DFT results

| Formula | Symmetry | System | Functional | Remark | Volume [Å³/atom] | observed |
|---|---|---|---|---|---|---|
| H4Rb4SSe2Te | Cm | - | optB88-vdW | - | 29.3 | - |
| Mn2Sb2Sr | P-3m1 | - | MS0 | not the ground state; doubtful: it relaxed to a cell whose proportions differ from the given one's by over 8% | 28.8 | - |
| LuAgSSe | R-3m | - | r2SCAN meta-GGA | - | 22.5 | - |
| AlGa4P2Sb3 | Cm | - | PET-MAD-S 1.6 (machine-learned potential) | - | 25.2 | - |
| D019 Fe3Sn | P63/mmc | -1% uniaxial deformation along [1-100] | DFT (PBEsol) | - | 13.1 | unstrained Fe3Sn (P63/mmc): volume 13.98 Å³/atom (diffraction) |
| GeSi | P3m1 | at a pressure of 4.5 GPa | PET-OMAD-S (machine-learned potential) | - | 20.1 | - |
| W2TiSiC4 | P3m1 | +1% biaxial strain in the (0001) plane | HISS | - | 12.1 | - |
| AlBi3In2 | Cm | - | DFT (PBEsol) | - | 27.9 | - |
| InN4Sc2Y | I4/mmm | - | PET-MAD-S 1.6 (machine-learned potential) | - | 12.6 | - |
| Al4Ir5W | P4/mmm | - | HSE12+SOC | - | 13.5 | - |
| Cs2KInBr4 | P2/m | at 4.5 GPa | r2SCAN meta-GGA | - | 34.5 | - |
| Br3ClNa4 | Pm-3m | - | SOGGA | - | 24.8 | - |
| Cl3Cs2Tl | Immm | - | MACE-MPA-0 (machine-learned potential) | - | 40.7 | - |
| FeLaSi3 | I4mm | - | LAK | - | 17.2 | - |
| AsBrTe | P63mc | - | DFT-LDA | - | 27.0 | - |
| AsLuOZn | R-3m | - | r2SCAN meta-GGA | - | 16.7 | - |
| molybdenum(III) oxide (Mo2O3) | R-3c | - | PET-MAD-S 1.6 (machine-learned potential) | - | 10.4 | - |
| Cd3MgS3Se | P3m1 | - | HSE06 hybrid DFT | - | 25.7 | - |
| NbPdRh2 | P4/mmm | - | WC | - | 14.6 | - |
| gallium vanadate (GaVO4) | C2/m | - | AM05 | - | 11.4 | - |
| Cu2RhSn | C2/m | - | r2SCAN+D3(BJ)-ATM | - | 14.1 | - |
| FNbO4Zr | P2221 | - | DFT (PBEsol) | - | 13.2 | - |
| Cu2S4TiZn | I-42m | - | PET-MAD-S 1.6 (machine-learned potential) | - | 18.8 | - |
| NaCl-type scandium phosphide | - | - | PET-OMat-S (machine-learned potential) | - | 18.8 | volume 18.74 Å³/atom (diffraction) |
| Mg3N4SnSr | Cm | +0.75% (001) biaxial strain | r2SCAN meta-GGA | - | 14.2 | - |
| Ni3RuY4 | P4/mmm | - | r2SCAN+rVV10 | - | 19.0 | - |
| Mg3O4Zn | C2/m | - | PET-MAD-S 1.6 (machine-learned potential) | - | 9.4 | - |
| A15 V3Ir | Pm-3n | +3% uniaxial strain along [001] | DFT-LDA | - | 13.2 | unstrained V3Ir (Pm-3n): volume 13.70 Å³/atom (diffraction) |
| CuIrW2 | Cmmm | - | DFT (PBEsol) | - | 14.2 | - |
| Au2BaP4 | Fddd | -1% (010) biaxial strain | PET-MAD-S 1.6 (machine-learned potential) | - | 23.2 | unstrained Au2BaP4 (Fddd): volume 22.54 Å³/atom (293 K, diffraction) |
| AlInMg | Imma | - | HSE06 hybrid DFT | - | 22.5 | - |
| AgMo3 | Immm | - | SG4 | - | 15.7 | - |